* Na2Be2O3 (P2_1/c), (0 0 1) surface plane, 9.8 Å film: r2SCAN+D3(BJ) E_vac − E_VBM 4.94 eV
* Ta2C (R-3m), (10-11) surface plane, 13.2 Å film: r2SCAN+SOC (remark: doubtful: the cells may differ in a second way, such as a distortion that only some of them made, so their differences needn't come from the stated change) density of states within about 0.2 eV of the Fermi energy 0.382 states/eV per atom
* In2Al2N3P (Cm), (0 1 0) surface plane, 5.3 Å film: MACE-MPA-0+D3(BJ) (machine-learned potential) surface formation energy 1.44 J m-2
* Fe4Co (C2/c), (0 0 1) surface plane, 4.4 Å film: GGA-PBEsol (remark: doubtful) electron work function 4.63 eV
* PdNiSi2 (Pmn21), neutral Si vacancy (site 2 of 2), 32-atom cell, from the pure elements: GGA-PBEsol formation energy E_f 1.22 eV
* KNaPb7 (P3m1): GGA-PBE (remark: doubtful: the cell and its end members may not have kept one structure) excess enthalpy over a mechanical mixture of P-3m1 K2Pb7 and P-3m1 Na2Pb7 0.645 meV/atom
* rock-salt HfN (Fm-3m): GGA-PBEsol bulk elastic modulus 286 GPa [experiment: bulk modulus = 260 GPa]
* chalcopyrite ZnGeP2 (I-42d), (1 1 0) surface plane, 3.9 Å film: GGA-PBE CBM depth below vacuum 4.38 eV [experiment: ZnGeP2 (I-42d): electron affinity = 3.58 eV]
* Ga2Al2BP5 (Cm), neutral missing phosphorus atom (v_P) (next to 3 B and 1 Ga), 30-atom cell, from the pure elements: PBE+D3(BJ) (remark: doubtful: it includes the strain energy of another functional's geometry) formation energy E_f 2.67 eV
* VNi2, (001) film, about 8 Å thick: GGA-PBE electron work function 4.88 eV
* hexagonal-diamond Ge (P63/mmc), neutral Ge interstitial, 48-atom cell, from the pure elements: Tersoff (force field) formation energy E_f 3.89 eV
* MoO3-II (P2_1/m), nitrogen replacing oxygen (N_O) (site 2 of 3), 1 in 24: DFT-LDA (remark: doubtful: it includes the strain energy of another functional's geometry) energy of substitution 4.35 eV
* Hf7ZrCN7 (P1), sulfur replacing nitrogen (S_N) (site 1 of 7), 1 in 14: PET-OMat-S (machine-learned potential) energy of substitution 2.20 eV
* MoSTe, sheet: LAK calculated widest band gap in the vicinity of the Fermi level 1.173 eV, calculated highest occupied to lowest unoccupied eigenvalue gap 1.173 eV
* β-Zr2N2S: HSE03 calculated widest band gap in the vicinity of the Fermi level 1.235 eV, calculated highest occupied to lowest unoccupied eigenvalue gap 1.235 eV [experiment: Zr2N2S (P63/mmc): optical gap = 2.9 eV (film, nanostructure, 99 nm, ellipsometry)]
* BaSrTi2O6 (P4/mmm): GGA-PBE (remark: doubtful: it includes the strain energy of another functional's geometry) E_f -3.08 eV/atom
* Zr4CN (Cmmm), (0 1 0) surface plane, 11.5 Å film: GGA-PBE electron work function 3.08 eV
* rock-salt BaS (Fm-3m), (110) surface, 9.1 Å film: r2SCAN meta-GGA (remark: doubtful: it includes the strain energy of another functional's geometry) surface formation energy 0.71 J m-2
* MgZnO2 (Pmc2_1): HSE06@PBE calculated minimum vertical band gap 3.869 eV [experiment: MgZnO2 (alloy, P63mc): band gap = 4.5 eV (film)]
* CoNiGeSi3 (R3m), (11-20) surface plane, 7.7 Å film: GGA-PBE electron work function 4.87 eV
* PbGeCSi (R3m), neutral Si vacancy, 28-atom cell: GGA-PBE largest host-atom relaxation distance 2.359 Å
* PbTiO3 (Cmm2), indium replacing lead (In_Pb), under +1% of biaxial strain in the (110) plane, 25% In: revPBE net μ_spin per cell 0.996 μB, maximum atom-resolved spin moment 0.269 μB
* BiSbSe3 (R3m), tin replacing antimony (Sn_Sb), 1 in 7: PBE+D3(BJ) lattice parameter along the a axis 4.080 Å, lattice constant c 28.37 Å, average of the 6 shortest interatomic distances from the doping site 2.911 Å, relative variation of the volume per atom -0.333 %
* β-SnTe, (0 0 1) surface plane, 15.7 Å film: HSE06 hybrid DFT calculated VBM–CBM gap 0.48 eV [experiment: bulk SnTe (Fm-3m): band gap = 0.3 eV (0 K)]
* Ti2SiGe, (010) film, about 7 Å thick (on the ordered crystal's own axes): DFT-LDA electron work function 4.24 eV
* VMoNi4 (C2/m), (1 1 0) surface plane, 4.9 Å film: GGA-PBE density of states within about 0.2 eV of the Fermi energy 1.508 states/eV per atom
* BaHfS3 (P3m1), (11-20) surface plane, 8.9 Å film: PBE0@PBE calculated VBM–CBM gap 3.47 eV
* zincblende HgS, neutral sulfur self-interstitial (S_i), 32-atom cell: DFT-LDA calculated highest occupied to lowest unoccupied eigenvalue gap 0.000 eV
* CoAl3 (P4/mmm), (1 1 0) surface plane, 7.8 Å film: CHGNet 0.3.0 (machine-learned potential) surface formation energy 0.90 J m-2
* defect chalcopyrite CdGa2Te4, neutral missing cadmium atom (v_Cd), 35-atom cell: GGA-PBE average outward displacement of the defect's nearest neighbors -0.308 Å, largest host-atom relaxation distance 0.345 Å
* ZnHg5Te6 (P1): rev-vdW-DF2 atomic volume 31.2 Å³ per atom
* Hg2SeTe (R3m), (11-20) surface plane, 4.5 Å film: PET-MAD-S 1.6 (machine-learned potential) surface formation energy 0.15 J m-2